Within vdW-DF-C09, a freestanding sheet of S2SiSnTe2 is found to have a density of states within about 0.4 eV of the Fermi energy of 0.337 states/eV per atom.

Within PBE, the (11-20) surface of FePd (R-3m) (8.2 Å film) is found to have a density of states within about 0.2 eV of the Fermi energy of 0.872 states/eV per atom.

Within PBE, a substitutional Si impurity at the Ga site (SiGa) (site 1 of 2) in AlGa2P3 (P3m1) (1 out of 8) is found to have a theoretical max. energy gap near E_F of 1.301 eV and a theoretical E_gap (HOMO-LUMO) of 0.000 eV.

Within PBE, the (11-20) surface of La3LuO6 (P3m1) (5.8 Å film) is found to have a mean NN distance of 2.211 Å, a separation of the film's two opposite outermost atomic planes of 4.460 Å and a shortest interatomic distance d_min of 2.010 Å.

Within PBE, the (11-20) surface of CGeSiTi (P3m1) (3.6 Å slab) (remark: doubtful: it includes the strain energy of another functional's geometry) is found to have a specific surface energy of 1.1 J m⁻².

The (11-20) surface of wurtzite indium mononitride (5.4 Å slab) was studied in PBE, where its VBM depth below vacuum equals 5.2 eV.

Within PET-OMAD-S (machine-learned potential), PbGeBi2Te5 (P1) is found to have a mean atomic volume of 33 Å3/atom.

Bi2Na2S3Te (Cm) was studied in RPBE, where its m_h* (harmonic average over directions) equals 0.753 m0.

Within PBE+D3(BJ), a freestanding sheet of HfSSe (Cm) (1-layer slab) is found to have a mean NN distance of 2.578 Å, a height difference Δz between the highest and lowest atoms of 3.221 Å, a lattice parameter a of 3.671 Å and a unit-cell parameter b of 19.04 Å.

Within PET-MAD-S 1.6 (machine-learned potential), the (010) surface of Al3Cu2 (C2/m) (17.5 Å slab) is found to have a specific surface energy of 1.3 J m⁻².

Within r2SCAN, the (11-20) surface of AgBrGaN (R3m) (5.0 Å slab) is found to have a VBM depth below vacuum of 5.6 eV.

Within r2SCAN, a substitutional O impurity at the N site (ON) in MoN2Ta (P6_3/mmc) (x_O = 25%) is found to have a lattice parameter a of 2.886 Å, a lattice constant c of 11.80 Å, a mean dopant-site bond length (CN = 6) of 2.331 Å and a relative change in volume per atom of 1.830 %.

chalcopyrite magnesium silicon diphosphide was studied in r2SCAN, where its mean atomic volume equals 21 Å3/atom. Experimentally, it has a volume of 20.65 Å³/atom (diffraction).

Within r2SCAN+rVV10, the (110) surface of chalcopyrite As2BeSn (15.8 Å slab) (remark: doubtful: it includes the strain energy of another functional's geometry) is found to have a specific surface energy of 1.0 J m⁻².

The (100) surface of ZrTiSiGe (P21/m) (9.7 Å film) was studied in PBE (remark: doubtful: it includes the strain energy of another functional's geometry), where its specific surface energy equals 1.8 J m⁻².

Within PBEsol, a (11-20) film of TlPb (about 10 Å thick ({110} on the underlying cubic axes), with Cd for the outermost Pb) is found to have a WF of 3.9 eV.